First-principles data

DFT (r2SCAN) predicts that LiRhF<sub>6</sub> (space group No. 148) has a formation enthalpy of -2.01 eV atom⁻¹.
DFT (r2SCAN) predicts that 4H-BaMnO<sub>3</sub> has a formation enthalpy of -2.61 eV atom⁻¹.
hybrid DFT (HSE06) gives NaBiHf<sub>2</sub>O<sub>6</sub> (space group No. 7) a theoretical band gap of 4.84 eV.
vdW-DF-cx gives SbAsP2Se6 (space group Cm) a volume of 22.9 Å^3/atom.
r2SCAN+rVV10 gives TlAgMnTe<sub>2</sub> (space group No. 119) a net magnetic moment μ of 0.00 μB/atom.
DFT (PBE) gives Ni<sub>3</sub>In<sub>2</sub>Se<sub>2</sub> (space group No. 166) a volume of 17.7 Å^3/atom.
DFT (r2SCAN) predicts that Cs8Cu7Cl16 (space group Immm) has a largest atom-resolved magnetic moment of 0.49 Bohr magnetons, a μ_0M_s of 0.00 T and an energy change from FM to the most stable non-FM ordering of -3 meV per magnetic atom.
hybrid DFT (HSE06) gives Fe<sub>2</sub>Se<sub>3</sub> (space group No. 59) a theoretical band gap of 1.48 eV.
hybrid DFT (HSE06) gives BaSrTc<sub>2</sub>O<sub>6</sub> (space group No. 123) a largest atom-resolved magnetic moment of 1.57 Bohr magnetons, a μ_0M_s of 0.00 T and an energy change from FM to the most stable non-FM ordering of -385 meV per magnetic atom.
r2SCAN+U predicts that Li<sub>2</sub>Fe<sub>2</sub>(SO<sub>4</sub>)<sub>2</sub>F<sub>3</sub> (space group No. 1) has a largest atom-resolved magnetic moment of 3.97 Bohr magnetons, a μ_0M_s of 0.06 T and an energy change from FM to the most stable non-FM ordering of -26 meV per magnetic atom.
hybrid DFT (HSE06) gives LiAlF<sub>4</sub> (space group No. 15) a theoretical smallest direct band-gap energy E<sub>g</sub>,dir of 9.80 eV and a crystallographic density D<sub>x</sub> of 2.54 g/cm³.
r2SCAN+rVV10 predicts that Rb<sub>6</sub>I<sub>3</sub>Cl (space group No. 167) has a volume of 49.4 Å^3/atom.
DFT (r2SCAN) gives LiAlH<sub>4</sub> (space group No. 112) a net magnetic moment μ of 0.00 μB/atom.
r2SCAN+U+rVV10 predicts that α-Sr<sub>2</sub>VO<sub>4</sub> has a net magnetic moment μ of 0.00 μB/atom.
When Cu2ZnGeSe4 (tetragonal) is measured, the band gap is 1.63 eV. DFT (r2SCAN) gives Cu<sub>2</sub>ZnGeSe<sub>4</sub> (space group No. 112) a theoretical band gap of 0.29 eV.
DFT (r2SCAN) gives Na2BaVSe4 (space group P-421c) a theoretical band gap of 0.00 eV.
r2SCAN+rVV10 predicts that RbVSe<sub>2</sub> (space group No. 70) (without spin polarization) has a G of 10.2 GPa and a modulus of elasticity of 26.5 GPa.
r2SCAN+U gives RbFe(SO<sub>4</sub>)<sub>2</sub> (space group No. 12) a volume of 15.5 Å^3/atom.
In experiments on InOF (Fddd), the density is 6.6 g/cm³. DFT (r2SCAN) predicts that InOF (space group No. 216) has a crystallographic density D<sub>x</sub> of 7.06 g/cm³, a formation energy with respect to competing phases of 121 meV atom⁻¹ and an atomisation energy per atom of 4.22 eV atom⁻¹.
Measurements on BaF2 (Fm-3m) find a formation enthalpy of -286.9 kcal/mol (single crystal, 298 K). PBE0 gives BaF<sub>2</sub> (space group No. 129) a formation enthalpy of -3.99 eV atom⁻¹.
hybrid DFT (HSE06) predicts that Ti<sub>2</sub>Bi (space group No. 139) has a theoretical band gap of 0.00 eV.
r2SCAN+rVV10 gives 2H-TaTe<sub>2</sub> (space group No. 194) a modulus of the electron spin polarization P(E<sub>F</sub>) of 0.0 %.
DFT (r2SCAN) gives Ca2Zn2TiN4 (space group C2/m) a crystallographic density D<sub>x</sub> of 4.78 g/cm³, a formation energy with respect to competing phases of 235 meV atom⁻¹ and an atomisation energy per atom of 4.24 eV atom⁻¹.
DFT (r2SCAN) predicts that Li<sub>2</sub>CaZn<sub>5</sub>Fe<sub>2</sub>O<sub>10</sub> (space group No. 1) has a volume of 11.9 Å^3/atom.
DFT (r2SCAN) predicts that CsTaF6 (space group Fm-3m) has a theoretical band gap of 7.30 eV.
DFT (r2SCAN) gives CrF<sub>4</sub> (space group No. 109) a net magnetic moment μ of 0.00 μB/atom.
hybrid DFT (HSE06) gives HgWO<sub>4</sub> (space group No. 15) a theoretical smallest direct band-gap energy E<sub>g</sub>,dir of 4.08 eV.
DFT (r2SCAN) predicts that Li2CuN (space group P6/mmm) has a crystallographic density D<sub>x</sub> of 3.54 g/cm³, a formation energy with respect to competing phases of 35 meV atom⁻¹ and an atomisation energy per atom of 3.29 eV atom⁻¹.
When Pb(OH)I (Pnma) is measured, the density is 6.827 g/cm³ (iodolaurionite, single crystal, 288 K, specific gravity). r2SCAN+rVV10 gives Pb(OH)I (space group No. 62) a crystallographic density D<sub>x</sub> of 6.83 g/cm³, a formation energy with respect to competing phases of -46 meV atom⁻¹ and an atomisation energy per atom of 3.50 eV atom⁻¹.
r2SCAN+U gives NaCoFeF<sub>6</sub> (space group No. 149) (remark: the magnetic order is undecided) a largest atom-resolved magnetic moment of 4.09 Bohr magnetons and a μ_0M_s of 0.21 T.
DFT (PBE) predicts that LaF<sub>3</sub> (space group No. 62) has a net magnetic moment μ of 0.00 μB/atom.
When ThNF (R-3m) is measured, the band gap is 3.0 eV (approximate experimental value). hybrid DFT (HSE06) predicts that ThNF (space group No. 186) has a theoretical band gap of 3.32 eV.